{"compound": "TiMn3O6", "space_group": "R3, No. 146", "method": "MACE-MPA-0 (machine-learned potential)", "lowest optical phonon frequency at Γ (imaginary shown as negative) [cm^-1]": 132.8}
{"compound": "NaLiNb2O6", "space_group": "R3", "method": "SCAN", "me* [m0]": 1.39}
{"compound": "SnPt2S2Te3Se", "system": "2D sheet, -2.4% uniaxial strain along the shortest lattice vector", "method": "r2SCAN+rVV10", "remark": "doubtful", "electron affinity (EA) [eV]": 4.26}
{"compound": "Sn3ZnO4", "space_group": "R3m, No. 160", "system": "1 GPa", "method": "rev-vdW-DF2", "computed smallest valence-to-conduction band gap at the same k-point [eV]": 1.532}
{"compound": "Hg3Zn2S3Se2", "space_group": "Cm, No. 8", "method": "Stillinger-Weber (force field)", "remark": "without LO-TO splitting", "highest Γ-point phonon frequency [cm^-1]": 426}
{"compound": "Hf2ZrNbO8", "space_group": "Pmm2, No. 25", "system": "(001) in-plane biaxial strain of +1%", "method": "PET-OMAD-S (machine-learned potential)", "strain energy [meV/atom]": 3.984, "half-trace of the in-plane stress tensor (compression negative) [GPa]": 5.816}
{"compound": "half-Heusler YPtSb", "method": "GGA-PBEsol", "incompressibility [GPa]": 111}
{"compound": "NaGa4", "space_group": "I4/mmm, No. 139", "system": "(001) in-plane biaxial strain of -3.6%, no out-of-plane cell relaxation", "method": "MACE-MPA-0 (machine-learned potential)", "remark": "without LO-TO splitting", "highest Γ-point phonon frequency [cm^-1]": 245}
{"compound": "Pt2Si", "space_group": "P63/mmc", "system": "at 6 GPa", "method": "r²SCAN", "V/N [A^3/atom]": 14.5, "experimental value": "Pt2Si (I4/mmm) at ambient pressure: volume = 15.49 Å³/atom (diffraction)"}
{"compound": "Sr2TiSnO6", "space_group": "Fm-3m", "method": "MACE-MPA-0 (machine-learned potential)", "incompressibility [GPa]": 153}
{"compound": "La3Al", "space_group": "Pm-3m, No. 221", "system": "lattice fixed to that of La3Zn", "method": "GGA-PBEsol", "remark": "doubtful", "DOS near EF (about ±0.2 eV) [states/eV per atom]": 1.203, "mean Fermi speed [10⁵ m/s]": 3.200}
{"compound": "B2 MnHg", "system": "(111) in-plane biaxial strain of +3%", "method": "GGA-PBE", "DOS near EF (about ±0.4 eV) [states/eV per atom]": 0.632, "highest spin magnetic moment among all atomic sites [μ_B]": 3.893, "half-trace of the in-plane stress tensor (compression negative) [GPa]": 4.311, "experimental value": "unstrained MnHg (Pm-3m): ordered moment = 3.7 μB (powder, for Mn, neutron diffraction)"}
{"compound": "Co2MoAl", "space_group": "Fm-3m, No. 225", "method": "GGA-PBEsol", "E_form [eV per atom]": -0.20}
{"compound": "GaAl2P2Sb", "space_group": "Imm2", "method": "r²SCAN", "me* [m0]": 0.20}
{"compound": "Y2Pt2AsSb", "space_group": "R3m, No. 160", "method": "GGA-PBEsol", "E_form [eV per atom]": -1.18}
{"compound": "ordered Ga0.5Al0.5P", "space_group": "P3m1, No. 156", "method": "GFN1-xTB (tight binding)", "V/N [A^3/atom]": 21.9}
{"compound": "MnMoGe2", "space_group": "P21, No. 4", "method": "GGA-PBE", "E_form [eV per atom]": -0.10}
{"compound": "ordered Mg0.5Zn0.5O", "space_group": "P3m1, No. 156", "method": "GGA-PBE", "density [g cm⁻³]": 4.122, "mean nearest-neighbour distance [Å]": 1.995, "a-axis length [Å]": 3.298, "lattice parameter c [Å]": 5.203, "shortest interatomic distance involving Zn [Å]": 2.005}
{"compound": "IrCo4Ni2", "space_group": "Cm, No. 8", "system": "under +1.8% shear between [100] and [010]", "method": "LDA", "DOS near EF (about ±0.2 eV) [states/eV per atom]": 1.372, "spin polarization near EF [%]": -26.13, "highest spin magnetic moment among all atomic sites [μ_B]": 1.552, "strain energy [meV/atom]": 1.128, "shear stress [GPa]": 1.893}
{"compound": "ordered W0.5Mo0.5O3", "space_group": "Pmm2, No. 25", "system": "uniaxial [001] strain of +0.75%", "method": "SevenNet-l3i5 (machine-learned potential)", "V/N [A^3/atom]": 14.7}
{"compound": "ordered Ga0.75Al0.25As", "space_group": "P3m1, No. 156", "method": "GGA-PBEsol", "remark": "without LO-TO splitting", "highest Γ-point phonon frequency [cm^-1]": 364}
{"compound": "LiCaSb", "space_group": "P4/nmm", "system": "+2% biaxial strain in the (001) plane", "method": "GGA-PBEsol", "strain component in the direction normal to (001) [%]": -2.077}
{"compound": "Hf3Zr4Ge", "space_group": "Pmm2, No. 25", "method": "GGA-PBE", "V/N [A^3/atom]": 22.0}
{"compound": "MgCd2STe2", "space_group": "Imm2, No. 44", "system": "(100) in-plane biaxial strain of +1%", "method": "LDA", "V/N [A^3/atom]": 29.2}
{"compound": "LaYPt4Ga4", "space_group": "P4mm, No. 99", "system": "(001) in-plane biaxial strain of -2%", "method": "r²SCAN", "V/N [A^3/atom]": 18.6}
{"compound": "SrMgF4", "space_group": "P4/mmm", "method": "PET-MAD-S 1.6 (machine-learned potential)", "remark": "without LO-TO splitting", "highest Γ-point phonon frequency [cm^-1]": 428}
{"compound": "GaAlSb2", "space_group": "R3m", "system": "+2% biaxial strain in the (0001) plane", "method": "LDA", "remark": "without LO-TO splitting", "highest Γ-point phonon frequency [cm^-1]": 319}
{"compound": "CdHgBe3Se5", "space_group": "Imm2, No. 44", "system": "uniaxial [100] strain of -1.2%", "method": "GGA-PBE", "V/N [A^3/atom]": 21.7}
{"compound": "WPCl", "system": "2D sheet", "method": "GGA-PBEsol", "a-axis length [Å]": 3.113, "mean nearest-neighbour distance [Å]": 2.453, "geometric thickness (center to center of the outermost atoms) [Å]": 3.351, "shortest Cl nearest-neighbour distance [Å]": 2.470, "largest Cl–ligand distance in the first coordination shell [Å]": 2.470}
{"compound": "zinc-blende BP", "space_group": "F-43m", "system": "+2.25% biaxial strain in the (001) plane", "method": "PET-OMat-S (machine-learned potential)", "remark": "without LO-TO splitting", "highest Γ-point phonon frequency [cm^-1]": 775, "experimental value": "unstrained BP (zinc blende, F-43m): highest zone-centre phonon = 794 cm⁻¹ (300 K, Raman scattering)"}
{"compound": "LaPb2TaO6", "space_group": "C2/m", "system": "+2.4% biaxial strain in the (001) plane, other dimensions held", "method": "r²SCAN", "me* [m0]": 0.37}
{"compound": "BaCaNb2O6", "space_group": "Amm2, No. 38", "method": "SevenNet-l3i5 (machine-learned potential)", "lowest optical phonon frequency at Γ (imaginary shown as negative) [cm^-1]": -64.33}